Simulation summary

ZnTe in F-43m by r2SCAN+rVV10 => lattice thermal conductivity along a at 300 K by the Boltzmann equation in r2SCAN 20.56 W/(m K), lattice thermal conductivity along b at 300 K by the Boltzmann equation in r2SCAN 20.56 W/(m K), lattice thermal conductivity along c at 300 K by the Boltzmann equation in r2SCAN 20.56 W/(m K), free path beyond which half of the heat is carried at 300 K by the Boltzmann equation in r2SCAN 457.7 nm, mean lattice thermal conductivity with one isotope of each element at 300 K by the Boltzmann equation in r2SCAN 21.50 W/(m K), share of the heat-carrying phonons' scattering that is by four-phonon collisions at 300 K by the Boltzmann equation in r2SCAN 27.0 % [experimental value: thermal conductivity 0.18 W/(cm K) (cubic, 300 K)]
ZnRuO₄ in P2/c by r2SCAN (remark: without scattering by spins) => lattice thermal conductivity along a at 300 K by the Boltzmann equation in r2SCAN 4.30 W/(m K), lattice thermal conductivity along b at 300 K by the Boltzmann equation in r2SCAN 3.52 W/(m K), lattice thermal conductivity along c at 300 K by the Boltzmann equation in r2SCAN 7.51 W/(m K), mean lattice thermal conductivity with one isotope of each element at 300 K by the Boltzmann equation in r2SCAN 5.17 W/(m K), lattice thermal conductivity in its best direction at 300 K by the Boltzmann equation in r2SCAN 7.53 W/(m K)
Na₂PtSe₂ in Cmc2₁ by r2SCAN+rVV10 => lattice thermal conductivity along a at 300 K by the Boltzmann equation in r2SCAN 4.82 W/(m K), lattice thermal conductivity along b at 300 K by the Boltzmann equation in r2SCAN 0.96 W/(m K), lattice thermal conductivity along c at 300 K by the Boltzmann equation in r2SCAN 0.81 W/(m K), free path beyond which half of the heat is carried at 300 K by the Boltzmann equation in r2SCAN 12.4 nm, mean lattice thermal conductivity with one isotope of each element at 300 K by the Boltzmann equation in r2SCAN 2.21 W/(m K), share of the heat-carrying phonons' scattering that is by four-phonon collisions at 300 K by the Boltzmann equation in r2SCAN 14.0 %
Na₆TeO₆ in R3̄ by r2SCAN => lattice thermal conductivity along a at 300 K by the Boltzmann equation in r2SCAN 4.57 W/(m K), lattice thermal conductivity along b at 300 K by the Boltzmann equation in r2SCAN 4.57 W/(m K), lattice thermal conductivity along c at 300 K by the Boltzmann equation in r2SCAN 2.80 W/(m K), free path beyond which half of the heat is carried at 300 K by the Boltzmann equation in r2SCAN 16.5 nm, mean lattice thermal conductivity with one isotope of each element at 300 K by the Boltzmann equation in r2SCAN 3.99 W/(m K), share of the heat-carrying phonons' scattering that is by four-phonon collisions at 300 K by the Boltzmann equation in r2SCAN 8.8 %
ZrSe5 in Cmcm by r2SCAN+rVV10 (remark: without scattering by electrons) => lattice thermal conductivity along a at 300 K by the Boltzmann equation in r2SCAN 4.31 W/(m K), lattice thermal conductivity along b at 300 K by the Boltzmann equation in r2SCAN 0.56 W/(m K), lattice thermal conductivity along c at 300 K by the Boltzmann equation in r2SCAN 1.76 W/(m K), mean lattice thermal conductivity with one isotope of each element at 300 K by the Boltzmann equation in r2SCAN 2.24 W/(m K), lattice thermal conductivity in its best direction at 300 K by the Boltzmann equation in r2SCAN 4.31 W/(m K)
MgBe₂Se₃ in Cc by r2SCAN => lattice thermal conductivity along a at 300 K by the Boltzmann equation in r2SCAN 20.05 W/(m K), lattice thermal conductivity along b at 300 K by the Boltzmann equation in r2SCAN 18.99 W/(m K), lattice thermal conductivity along c at 300 K by the Boltzmann equation in r2SCAN 19.33 W/(m K), free path beyond which half of the heat is carried at 300 K by the Boltzmann equation in r2SCAN 150.4 nm, mean lattice thermal conductivity with one isotope of each element at 300 K by the Boltzmann equation in r2SCAN 21.55 W/(m K), share of the heat-carrying phonons' scattering that is by four-phonon collisions at 300 K by the Boltzmann equation in r2SCAN 6.4 %
ordered Cd₀.₇₅Zn₀.₂₅S in P4̄3m by r2SCAN => lattice thermal conductivity along a at 300 K by the Boltzmann equation in r2SCAN 10.59 W/(m K), lattice thermal conductivity along b at 300 K by the Boltzmann equation in r2SCAN 10.59 W/(m K), lattice thermal conductivity along c at 300 K by the Boltzmann equation in r2SCAN 10.59 W/(m K), free path beyond which half of the heat is carried at 300 K by the Boltzmann equation in r2SCAN 140.3 nm, mean lattice thermal conductivity with one isotope of each element at 300 K by the Boltzmann equation in r2SCAN 11.10 W/(m K), share of the heat-carrying phonons' scattering that is by four-phonon collisions at 300 K by the Boltzmann equation in r2SCAN 27.8 %
Sr₂MnSbO₆ in I4/m by r2SCAN (remark: without scattering by spins) => lattice thermal conductivity along a at 300 K by the Boltzmann equation in r2SCAN 4.73 W/(m K), lattice thermal conductivity along b at 300 K by the Boltzmann equation in r2SCAN 4.73 W/(m K), lattice thermal conductivity along c at 300 K by the Boltzmann equation in r2SCAN 3.92 W/(m K), mean lattice thermal conductivity with one isotope of each element at 300 K by the Boltzmann equation in r2SCAN 4.47 W/(m K), lattice thermal conductivity in its best direction at 300 K by the Boltzmann equation in r2SCAN 4.73 W/(m K)
Sr₄TiN₄ in P1̄ by r2SCAN => lattice thermal conductivity along a at 300 K by the Boltzmann equation in r2SCAN 2.81 W/(m K), lattice thermal conductivity along b at 300 K by the Boltzmann equation in r2SCAN 2.57 W/(m K), lattice thermal conductivity along c at 300 K by the Boltzmann equation in r2SCAN 2.56 W/(m K), free path beyond which half of the heat is carried at 300 K by the Boltzmann equation in r2SCAN 35.2 nm, mean lattice thermal conductivity with one isotope of each element at 300 K by the Boltzmann equation in r2SCAN 2.72 W/(m K), share of the heat-carrying phonons' scattering that is by four-phonon collisions at 300 K by the Boltzmann equation in r2SCAN 7.5 %
wurtzite GaN by r2SCAN => lattice thermal conductivity along a at 300 K by the Boltzmann equation in r2SCAN 229.96 W/(m K), lattice thermal conductivity along b at 300 K by the Boltzmann equation in r2SCAN 229.96 W/(m K), lattice thermal conductivity along c at 300 K by the Boltzmann equation in r2SCAN 231.70 W/(m K), free path beyond which half of the heat is carried at 300 K by the Boltzmann equation in r2SCAN 357.5 nm, mean lattice thermal conductivity with one isotope of each element at 300 K by the Boltzmann equation in r2SCAN 314.72 W/(m K), share of the heat-carrying phonons' scattering that is by four-phonon collisions at 300 K by the Boltzmann equation in r2SCAN 6.0 % [experimental value: thermal conductivity 2 W/(cm K) (single crystal, 1e+18 carriers per cm³, in the basal plane, 298 K, n-type, laser flash), thermal conductivity 200 W/(m K) (along c)]
orthorhombic perovskite LaScO₃ by r2SCAN => lattice thermal conductivity along a at 300 K by the Boltzmann equation in r2SCAN 4.71 W/(m K), lattice thermal conductivity along b at 300 K by the Boltzmann equation in r2SCAN 5.17 W/(m K), lattice thermal conductivity along c at 300 K by the Boltzmann equation in r2SCAN 5.51 W/(m K), free path beyond which half of the heat is carried at 300 K by the Boltzmann equation in r2SCAN 70.5 nm, mean lattice thermal conductivity with one isotope of each element at 300 K by the Boltzmann equation in r2SCAN 5.14 W/(m K), share of the heat-carrying phonons' scattering that is by four-phonon collisions at 300 K by the Boltzmann equation in r2SCAN 7.6 %
inverse perovskite Ba₃SiO by r2SCAN => lattice thermal conductivity along a at 300 K by the Boltzmann equation in r2SCAN 1.32 W/(m K), lattice thermal conductivity along b at 300 K by the Boltzmann equation in r2SCAN 1.39 W/(m K), lattice thermal conductivity along c at 300 K by the Boltzmann equation in r2SCAN 1.44 W/(m K), free path beyond which half of the heat is carried at 300 K by the Boltzmann equation in r2SCAN 9.3 nm, mean lattice thermal conductivity with one isotope of each element at 300 K by the Boltzmann equation in r2SCAN 1.39 W/(m K), share of the heat-carrying phonons' scattering that is by four-phonon collisions at 300 K by the Boltzmann equation in r2SCAN 12.2 % [experimental value: thermal conductivity 1 W/(m K) (polycrystal, 87% dense, 300 K, less the electrons' part, laser flash)]
BiInS₃ in P2₁/m by r2SCAN+rVV10 => lattice thermal conductivity along a at 300 K by the Boltzmann equation in r2SCAN 1.31 W/(m K), lattice thermal conductivity along b at 300 K by the Boltzmann equation in r2SCAN 2.40 W/(m K), lattice thermal conductivity along c at 300 K by the Boltzmann equation in r2SCAN 1.52 W/(m K), free path beyond which half of the heat is carried at 300 K by the Boltzmann equation in r2SCAN 24.2 nm, mean lattice thermal conductivity with one isotope of each element at 300 K by the Boltzmann equation in r2SCAN 1.73 W/(m K), share of the heat-carrying phonons' scattering that is by four-phonon collisions at 300 K by the Boltzmann equation in r2SCAN 9.5 %
ordered AgGa₀.₅Al₀.₅Te₂ in I4̄ by r2SCAN+rVV10 => lattice thermal conductivity along a at 300 K by the Boltzmann equation in r2SCAN 1.63 W/(m K), lattice thermal conductivity along b at 300 K by the Boltzmann equation in r2SCAN 1.63 W/(m K), lattice thermal conductivity along c at 300 K by the Boltzmann equation in r2SCAN 1.51 W/(m K), free path beyond which half of the heat is carried at 300 K by the Boltzmann equation in r2SCAN 55.4 nm, mean lattice thermal conductivity with one isotope of each element at 300 K by the Boltzmann equation in r2SCAN 1.59 W/(m K), share of the heat-carrying phonons' scattering that is by four-phonon collisions at 300 K by the Boltzmann equation in r2SCAN 25.5 %
PdTeBr₂ in P1̄ by r2SCAN+rVV10 => lattice thermal conductivity along a at 300 K by the Boltzmann equation in r2SCAN 1.98 W/(m K), lattice thermal conductivity along b at 300 K by the Boltzmann equation in r2SCAN 2.07 W/(m K), lattice thermal conductivity along c at 300 K by the Boltzmann equation in r2SCAN 0.87 W/(m K), free path beyond which half of the heat is carried at 300 K by the Boltzmann equation in r2SCAN 14.5 nm, mean lattice thermal conductivity with one isotope of each element at 300 K by the Boltzmann equation in r2SCAN 1.63 W/(m K), share of the heat-carrying phonons' scattering that is by four-phonon collisions at 300 K by the Boltzmann equation in r2SCAN 10.0 %
ordered Mg₀.₅Zn₀.₅Te₀.₅S₀.₅ in R3m by r2SCAN+rVV10 => lattice thermal conductivity along a at 300 K by the Boltzmann equation in r2SCAN 17.49 W/(m K), lattice thermal conductivity along b at 300 K by the Boltzmann equation in r2SCAN 17.49 W/(m K), lattice thermal conductivity along c at 300 K by the Boltzmann equation in r2SCAN 11.50 W/(m K), free path beyond which half of the heat is carried at 300 K by the Boltzmann equation in r2SCAN 88.9 nm, mean lattice thermal conductivity with one isotope of each element at 300 K by the Boltzmann equation in r2SCAN 16.33 W/(m K), share of the heat-carrying phonons' scattering that is by four-phonon collisions at 300 K by the Boltzmann equation in r2SCAN 15.0 %